At the MEAM (force field) level, V3Co (space group Pm-3n) (-0.8% biaxial strain in the (001) plane) shows a mean atomic volume of 12.8 Å3/atom. At the DFT (PBEsol) level, Sr2TiSnO6 (space group I4/m) (-4.5% biaxial strain in the (100) plane) shows a ΔE vs. the undeformed cell of 60.71 meV/atom and a mean in-plane stress σ_∥ (positive = tensile) of -18.28 GPa. At the SevenNet-l3i5 (machine-learned potential) level, Pb2TiVO6 (space group P4/mmm) (remark: without LO-TO splitting) shows a maximum zone-center phonon frequency (no LO-TO splitting) of 632 cm-1. At the MACE-MPA-0 (machine-learned potential) level, PbZn4Se5 (space group I4/mmm) (at 2 GPa) shows a mean atomic volume of 21.1 Å3/atom. At the PET-OMat-S (machine-learned potential) level, MgSe (space group F-43m) (on the lattice of MgS) shows a bulk modulus B_0 of 82 GPa. Measurements on MgSe (Fm-3m) find a bulk modulus of 62.8 GPa (powder, energy-dispersive X-ray diffraction under pressure). According to DFT (PBEsol), ordered In0.5Ga0.5As (space group Cm) (Cm order with 56% unlike pairs) has a mean atomic volume of 25.4 Å3/atom. According to DFT (PBE), LiZn3 (space group Fm-3m) has an electronic DOS in a window of about ±0.2 eV centered on the Fermi energy of 0.227 states/eV per atom and a mean carrier speed at the Fermi energy of 13.08 10⁵ m/s. At the revPBE level, In2AlGaO6 (space group R3) (-3% biaxial strain in the (0001) plane) shows a calculated smallest valence-to-conduction band gap at the same k-point of 2.313 eV. According to DFT (PBEsol), ZrCo6Ge3Si3 (space group P-6m2) (+2.4% biaxial strain in the (0001) plane) (remark: doubtful: the average over energy may be far from the value at the Fermi level itself, and can even change the other way) has an electronic DOS in a window of about ±0.4 eV centered on the Fermi energy of 0.701 states/eV per atom. At the MACE-MPA-0 (machine-learned potential) level, In3PSb2 (space group Imm2) (-0.75% uniaxial strain along [100]) shows a ΔE vs. the undeformed cell of 0.318 meV/atom and a uniaxial stress (tension positive) of -0.419 GPa. At the DFT (PBEsol) level, AgV2Sb3 (space group P-4m2) (on the lattice of AgHf2Sb3) shows a magnetization M of 0.39 μB/atom. At the hybrid DFT (HSE06) level, a two-dimensional structure of PtSe2 shows a calculated smallest valence-to-conduction band gap at the same k-point of 2.095 eV. According to DFT (PBE), FeRu (space group P4/mmm) (+1% uniaxial strain along [100], other dimensions held) (remark: doubtful) has an electronic DOS in a window of about ±0.2 eV centered on the Fermi energy of 1.443 states/eV per atom, a mean carrier speed at the Fermi energy of 4.213 10⁵ m/s, a ΔE vs. the undeformed cell of 1.971 meV/atom and a uniaxial stress (tension positive) of 4.139 GPa. At the DFT (PBE) level, ordered PbGe0.5Si2.5 (space group Cmm2) (-0.8% uniaxial strain along [001]) (remark: doubtful) shows an electronic DOS in a window of about ±0.2 eV centered on the Fermi energy of 0.062 states/eV per atom. At the rev-vdW-DF2 level, Ge2SbGaTe5 (space group P3m1) (+1% biaxial strain in the (0001) plane) shows a mean atomic volume of 28.6 Å3/atom. According to PBE+D3(BJ), InSbS3 (space group C2/m) has an average S-site bond length (first coordination sphere) of 2.716 Å. According to HSE06@PBE, a two-dimensional structure of Bi2S3 (+2.4% biaxial strain in its plane) has an E_vac − E_CBM of 5.38 eV. According to DFT (PBE), MnFePt6 (space group P4/mmm) has a cell parameter a of 3.916 Å, a unit-cell parameter c of 7.847 Å, a ρ of 17.68 g cm⁻³, an average nearest-neighbour interatomic distance of 2.759 Å, a minimum distance from Pt to its nearest neighbors of 2.755 Å and a maximum first-shell bond length around platinum of 2.788 Å. According to DFT (PBE), Pd4Ni3Cu6Ga (space group R3) has a mean atomic volume of 13.0 Å3/atom. According to DFT (r2SCAN), FeNbSe4 (space group P-6m2) has a magnetization M of 0.32 μB/atom. At the DFT (r2SCAN) level, TiTaW2 (space group Cmm2) shows a formation enthalpy of 0.01 eV per atom. According to rVV10, ordered GaTe0.25Se0.75 (space group P3m1) (+0.75% uniaxial strain along [11-20]) has a mean atomic volume of 27.3 Å3/atom. According to GFN1-xTB (tight binding), SnGe (space group P63mc) (remark: without LO-TO splitting) has a maximum zone-center phonon frequency (no LO-TO splitting) of 237 cm-1. According to DFT (PBE), WMoCu3Al3 (space group Pmm2) (-0.8% uniaxial strain along [100]) has a mean atomic volume of 14.1 Å3/atom. According to hybrid DFT (HSE06), a sheet of GeSe (-3% biaxial strain in its plane) has an ionisation energy of 4.24 eV. According to DFT (PBEsol), Mg2Re2O7 (space group Fd-3m) has a mean atomic volume of 11.4 Å3/atom. At the DFT (PBE) level, SrZrPt2Bi2 (space group R3m) shows a lowest Γ-point phonon frequency excluding acoustic modes (imaginary reported as negative) of 51.37 cm-1. According to DFT (PBEsol), RuNi3Si8 (space group C2/m) has a mean bond length between the Ni site and its 8 nearest neighbours of 2.340 Å. At the DFT (PBEsol) level, ordered Hf0.5Zr0.5S2 (space group Cmmm) shows a calculated energy gap of 0.22 eV. At the AM05 level, ordered Si0.5Ge0.5 (space group P-6m2) shows a lowest Γ-point phonon frequency excluding acoustic modes (imaginary reported as negative) of 69.73 cm-1. At the DFT-LDA level, ilmenite NaSbO3 (+0.5% biaxial strain in the (0001) plane) (remark: doubtful) shows a hole effective mass (harmonic mean over directions) of 4.414 m₀. At the DFT (r2SCAN) level, LaInSb (space group I4_1md) (at 1.5 GPa) shows an electronic DOS in a window of about ±0.2 eV centered on the Fermi energy of 0.354 states/eV per atom.